First-principles data

La2NCl3 in Ibam by HSE06 -> mean atomic volume 24.8 Å³/atom
Li3N in P-3c1 by r2SCAN -> mean atomic volume 8.4 Å³/atom; vs measured: Li3N (P6/mmm): volume 11.36 Å³/atom (diffraction)
ilmenite sodium bismuthate(V) in R-3 by r2SCAN -> mean atomic volume 14.3 Å³/atom; vs measured: volume 14.30 Å³/atom (diffraction)
CaRh2Al2 in P-3m1 by PBE -> mean atomic volume 19.9 Å³/atom
PtDySi in Pnma by r2SCAN -> mean atomic volume 18.5 Å³/atom; vs measured: volume 18.26 Å³/atom (diffraction)
Sr2ZrCl8 in P21/c by r2SCAN+rVV10 -> mean atomic volume 27.1 Å³/atom
FeEu2N2H2 in I4/mmm by r2SCAN -> mean atomic volume 11.7 Å³/atom
GaCuI2 in I4/mcm by r2SCAN+rVV10 -> mean atomic volume 27.9 Å³/atom
NiCuBa3O5 in Pmmn by r2SCAN+U -> mean atomic volume 16.2 Å³/atom
Pt2EuH6 in P4/mmm by r2SCAN -> mean atomic volume 10.6 Å³/atom
ThAu2SrO4 in C2/m by HSE06 -> mean atomic volume 19.2 Å³/atom
CaNi2Ge2 in I4/mmm by PBEsol -> mean atomic volume 16.1 Å³/atom
WFeYO6 in Pna21 by r2SCAN+U -> mean atomic volume 11.6 Å³/atom
PaLaRa2O6 in C2/m by r2SCAN -> mean atomic volume 18.5 Å³/atom
EuOs2Si2 in I4/mmm by r2SCAN -> mean atomic volume 17.4 Å³/atom
LiH2PO4 (lithium phosphate monobasic) in Fdd2 by HSE06 -> mean atomic volume 11.4 Å³/atom; vs measured: LiH2PO4 (Pna21): volume 10.29 Å³/atom (diffraction)